Simulation summary

Experimentally, HfSi2 (Cmcm) at ambient pressure has a volume of 16.23 Å³/atom (diffraction). At the HSE level, C49 HfSi2 (under 8 GPa pressure) shows a volume of 15.3 Å³ per atom.

At the r²SCAN level, MgHgSi2Sb4 (space group No. 82) shows a volume of 30.3 Å³ per atom.

At the r²SCAN level, LaCoH6 (space group No. 166) (under biaxial strain of -0.5% in the (0001) plane) shows a volume of 8.4 Å³ per atom.

According to PET-OMat-S (machine-learned potential), MgZn2HgTe4 (space group Pm) has a volume of 32.5 Å³ per atom.